{"formula": "Ni₂CuSn", "sg": "#216", "case": "under an applied pressure of 4 GPa", "xc": "DFT-PBEsol", "V/N [Å^3/atom]": 13, "expt.": "Ni2CuSn (Fm-3m) at ambient pressure: volume = 13.05 Å³/atom (diffraction)"}
{"formula": "TiSSe", "case": "2D form", "xc": "DFT-PBE", "WF [eV]": 5.4}
{"formula": "O₃I", "case": "2D form", "xc": "DFT-r2SCAN", "ionization energy [eV]": 8.5}
{"formula": "Be₃Cu", "sg": "#12", "case": "biaxially strained by -3% in the (010) plane", "xc": "DFT (LDA)", "V/N [Å^3/atom]": 8}
{"formula": "vacancy-ordered double perovskite Cs2GeCl6", "sg": "Fm-3m", "xc": "DFT-PBE", "remark": "without LO-TO splitting", "highest optical phonon frequency at Γ [1/cm]": 282}
{"formula": "zinc-blende HgSe", "sg": "F-43m", "case": "+0.75% biaxial strain in the (001) plane", "xc": "PET-OMAD-S (machine-learned potential)", "remark": "without LO-TO splitting", "highest optical phonon frequency at Γ [1/cm]": 125, "expt.": "unstrained HgSe (F-43m): highest zone-centre phonon = 133 cm⁻¹ (90 K, Raman scattering)"}
{"formula": "HfZr₃O₈", "sg": "#1", "xc": "MACE-MPA-0+D3(BJ) (machine-learned potential)", "formation energy from the elements [eV/atom]": -3.6}
{"formula": "VGe2Sb", "sg": "R3m", "case": "+1.2% biaxial strain in the (0001) plane", "xc": "DFT-PBEsol", "lattice strain perpendicular to the (0001) planes [%]": -0.833}